Ti3Fe4Ge6 (P21/m) was studied in PBEsol, where its formation energy equals -0.34 eV atom⁻¹.
α-ZrNI (Pmmn) was studied in r2SCAN+rVV10, where its formation energy equals -1.67 eV atom⁻¹.
SnWSe5 (P1) was studied in r2SCAN+rVV10, where its formation energy equals -0.39 eV atom⁻¹.
Within r2SCAN, Mn4Ga3Ge (P4/mmm) is found to have a formation energy of -0.19 eV atom⁻¹.
Within r2SCAN, MoB (molybdenum monoboride) (P-6m2) is found to have a formation energy of 0.09 eV atom⁻¹. Measurements on MoB (I41/amd) find a formation enthalpy of -104 kJ/mol (at 298 K).
CoMnSe3 (Pmn21) was studied in r2SCAN+rVV10, where its formation energy equals -0.55 eV atom⁻¹.
WS4 (P-1) was studied in r2SCAN+rVV10, where its formation energy equals -0.54 eV atom⁻¹.
Within r2SCAN, LiMoCo2B8 (Amm2) is found to have a formation energy of -0.18 eV atom⁻¹.